Simulation summary

According to r²SCAN, hexagonal strontium digermanide (SrGe2) in P6/mmm, hexagonal has a DOS within ~0.2 eV of EF of 0.422 states/eV per atom and a mean carrier speed at the Fermi energy of 7.385 10⁵ m/s.
At the AM05 level, monoclinic AgAuRh2 in P2/m, monoclinic shows a DOS within ~0.2 eV of EF of 1.371 states/eV per atom and a mean carrier speed at the Fermi energy of 3.182 10⁵ m/s.
According to GGA-PBEsol, tetragonal Fe2LaGe2 in I4/mmm, tetragonal has a density of 7.904 g/cm3, an average nearest-neighbor distance ⟨dNN⟩ of 2.496 Å, a lattice parameter along the a axis of 4.081 Å, a c-axis lattice parameter of 9.988 Å and a mean distance between the iron site and the 4 closest atoms of 2.318 Å. In experiments on it, a = 4.11, c = 10.581 Å (CeAl2Ga2 type).
At the GGA-PBEsol level, orthorhombic TaZrSi2 in Pmmm, orthorhombic shows a density of 8.293 g/cm3, an average nearest-neighbor distance ⟨dNN⟩ of 2.652 Å, a lattice parameter along the a axis of 3.715 Å, a lattice parameter b of 3.785 Å, a c-axis lattice parameter of 4.676 Å and a mean distance between the zirconium site and the 12 closest atoms of 2.882 Å.
According to TPSS, TaPO in P21/c has a DOS within ~0.4 eV of EF of 0.371 states/eV per atom.
According to MACE-MPA-0 (machine-learned potential), trigonal MoHfN2 in P-3m1, trigonal has an elastic constant C44 of 126.9 GPa, a νH of 0.306, a polycrystalline longitudinal sound velocity of 6.100 km s⁻¹, a transverse acoustic velocity vT in polycrystalline form of 3.226 km s⁻¹ and a Debye temperature derived from elastic moduli of 478.8 K.
According to rev-vdW-DF2, trigonal MoTaSe2Te2 in P3m1, trigonal has a lattice parameter along the a axis of 3.489 Å, a c-axis lattice parameter of 13.51 Å, a density of 8.045 g/cm3, an average nearest-neighbor distance ⟨dNN⟩ of 2.642 Å, a shortest bond length from Mo to its first coordination sphere of 2.569 Å and a distance from Mo to its farthest first-shell neighbor of 2.735 Å.
At the GGA-PBEsol level, an atomically thin sheet of MoWS4 (+1.5% uniaxial strain in its plane, at right angles to a shortest lattice vector) shows an in-plane lateral strain of -0.213 %.
According to PBE+D3(BJ), MoVS2Se2 in P-6m2 (on the lattice of MoReS2Se2) has a DOS within ~0.2 eV of EF of 0.417 states/eV per atom, a spin polarisation of the electronic states near the Fermi level of -48.83 % and a largest local spin magnetic moment μ_spin of 0.675 μB.
According to GGA-PBE, SiO2 in Cc (+1% uniaxial strain along [010]) (remark: doubtful) has a hole effective mass mh* harmonically averaged over directions of 2.801 m_e.
According to r²SCAN, Co in Fm-3m has a total DOS at the Fermi energy of 0.621 states/eV per atom, a mean carrier speed at the Fermi energy of 5.580 10⁵ m/s, a spin polarisation of the electronic states near the Fermi level of -59.03 %, a G_VRH of 106.9 GPa, a VRH Young's modulus of 273.8 GPa and an elastic constant C11 of 281.9 GPa. In experiments on it, the Young's modulus is 199.7 GPa (β (fcc), 298 K) and the C11 is 225 GPa (298 K). In experiments on Co (ε, hexagonal, P63/mmc), the shear modulus is 76 GPa.
At the PBE+D3(BJ) level, hexagonal Bi3AlGa2 in P63mc, hexagonal shows a formation energy per atom of 0.11 eV per atom.